Computed values

According to DFT-r2SCAN, Al2Na2S3Te [C2] has an atomic volume of 25 Å³/atom. At the DFT-PBEsol level, SrK2O2 [P-3m1] (remark: doubtful) shows an atomic volume of 22 Å³/atom. When unstrained Cu2MgSiS4 (Pmn21) is measured, the volume is 18.83 Å³/atom (293 K, diffraction). At the DFT (LDA) level, wurtzite-stannite Cu2MgSiS4 ((010) plane strained biaxially by -3.6%) shows an atomic volume of 17 Å³/atom. At the PET-OMat-S+D3(BJ) (machine-learned potential) level, ZrS2 [P63mc] shows an atomic volume of 22 Å³/atom.